First-principles data

rhombohedral ZrTa₃C₄ (No. 166) by r²SCAN → density 12.28 g/cm³, energy above competing phases 4 meV/atom, cohesive energy 8.29 eV/atom, states at Fermi level 0.28 per eV per atom
monoclinic hafnium oxide (No. 9), spin polarization neglected by r²SCAN → volume 11.3 Å³ per atom [measured: HfO2 (P21/c): volume 11.53 Å³/atom (diffraction)]